First-principles data

According to r2SCAN+rVV10, SmYS2Cl2 (space group Pmm2, no. 25) has a V/N of 27.1 Å3/atom.
At the r2SCAN+rVV10 level, C4H3KN2O4 (space group C2/c, no. 15) shows a V/N of 11.1 Å3/atom. In the lab, it shows a volume of 11.56 Å³/atom (125 K, diffraction).
According to DFT (r2SCAN), BaRuV2O8 (space group P-3, no. 147) has a V/N of 14.9 Å3/atom.
At the DFT (r2SCAN) level, Sc2AuAl (space group P4/mmm, no. 123) shows a V/N of 19.5 Å3/atom.